Crystal  Space group  System  Method  Remark  Result  expt.
trigonal MoW₂NbSe₈  P3m1, no. 156  nitrogen substituting for selenium (site 4 of 8), 1 out of 24  PBE+D3(BJ)  -  density of states within about 0.4 eV of the Fermi energy 0.271 states/eV per atom  -
rhombohedral GaInAsSb (11-20)  R3m, no. 160  d_slab = 8.6 Å  DFT (PBE)  -  calculated bandgap 0.85 eV  -
In2GaN3  Cmc21  (100) surface, 5.2 Å film  DFT-LDA  -  electron affinity (EA) 4.91 eV  -
monoclinic WHfO₄  P2₁/c, no. 14  -  DFT (PBE)  -  density of states within about 0.4 eV of the Fermi energy 0.537 states/eV per atom  -
tetragonal Ni₂SrGe₂  I4/mmm, no. 139  -  WC  -  density of states within about 0.2 eV of the Fermi energy 0.632 states/eV per atom  -
Ta4N5  I4/m  (001) surface, 8.5 Å film  DFT (PBEsol)  -  γ_surf 1.75 J m-2  -
α-Al₂O₃ (0001)  R-3c, no. 167  d_slab = 4.4 Å  PBEsol+D3(BJ)  -  calculated bandgap 3.51 eV  bulk Al2O3 (hR10, R-3c): band gap = 8.7 eV (ceramic, >99% purity)
HfZrSi2  P21/m  (010) surface, 7.6 Å film  WC  doubtful: it includes the strain energy of another functional's geometry  γ_surf 2.02 J m-2  -
tetragonal AlGaP₂  P-4m2, no. 115  -  DFT (PBEsol)  -  lattice parameter a 3.857 Å; lattice constant c 10.90 Å; mass per unit volume 3.248 g/cm^3; average distance from each atom to its closest neighbor 2.361 Å; Al–neighbour distance averaged over the 4 closest atoms 2.365 Å  -
Rb2HgO2  Fmmm  -  DFT (PBEsol)  -  volume 24.1 Å³/atom  Rb2HgO2 (I4/mmm): volume = 24.20 Å³/atom (diffraction)
tetragonal Nb₃B₂  P4/mbm, no. 127  tungsten substituting for niobium (6-fold site), 1 out of 18  DFT-LDA  doubtful: it includes the strain energy of another functional's geometry  substitution energy E_sub 0.45 eV  -
boron subarsenide (B₆As)  -  silicon substituting for arsenic, 1 out of 4  DFT (PBEsol)  -  calculated largest E_g near the Fermi energy 2.542 eV; calculated HOMO-LUMO energy gap ΔE_HL 0.000 eV  undoped B6As (R-3m): band gap = 3.2 eV
metacinnabar (HgS)  -  (110) face, d_slab = 10.4 Å  Stillinger-Weber (force field)  -  γ_surf 0.66 J m-2  -
Al₂Ti  -  (001)-cut slab, thickness t ≈ 12 Å  DFT (PBEsol)  -  work function 4.34 eV  -
monoclinic GaIn₃Te₂Se₂  Cm, no. 8  -  PBE+D3(BJ)  doubtful: the gap is so narrow that the bands may be inverted  reciprocal of the direction-averaged inverse hole effective mass 0.121 m₀  -
trigonal Te (0001)  -  d_slab = 4.0 Å  DFT (PBEsol)  -  average distance from each atom to its closest neighbor 2.597 Å; extent of the slab's atomic coordinates along the surface normal 1.571 Å; shortest interatomic distance 2.597 Å  -
monoclinic GeCSi₁₄  Pm, no. 6  -  MACE-MPA-0 (machine-learned potential)  -  Voigt–Reuss–Hill shear modulus 45.04 GPa; Young's modulus (Voigt–Reuss–Hill average) 113.3 GPa; largest normal-mode wavenumber at the simulation cell's Brillouin-zone center 495.6 cm⁻¹; ΔE_mix vs. Pm CSi₇ and Pm GeSi₇ 25.17 meV/atom; polycrystalline Poisson's ratio ν (Hill average) 0.258; Vickers hardness (empirical model) 6.802 GPa  -
orthorhombic AuAgTe (100)  Cmcm, no. 63  d_slab = 4.4 Å  DFT (PBEsol)  -  calculated bandgap 1.84 eV  -
orthorhombic Al₂Ga₃As₄Sb (010)  Imm2, no. 44  d_slab = 8.3 Å  DFT (r2SCAN)  -  electron affinity (EA) 3.97 eV  -
2H beta-GaSe  -  isolated sheet, 1 layer thick  PBE0@PBE  -  electron affinity (EA) 3.09 eV  GaSe (phase not stated): electron affinity = 3.35 eV
orthorhombic Co₂W₂BP (010)  Pmn2₁, no. 31  d_slab = 5.8 Å  DFT (PBEsol)  -  density of states within about 0.2 eV of the Fermi energy 1.046 states/eV per atom  -
monoclinic Sn₂MgO₃ (010)  P2₁/m, no. 11  d_slab = 4.0 Å  DFT (PBE)  -  electron affinity (EA) 2.40 eV  -
orthorhombic In₂Ca₃As₄  Pnnm, no. 58  neutral calcium-site vacancy (10-fold site), pure-element reservoirs, 36-atom supercell  PET-OMat-S (machine-learned potential)  -  energy of formation 3.72 eV  -
V₂Hf₂S₃Se₅  -  isolated sheet  DFT (r2SCAN)  -  magnetization M 0.19 μ_B/atom  -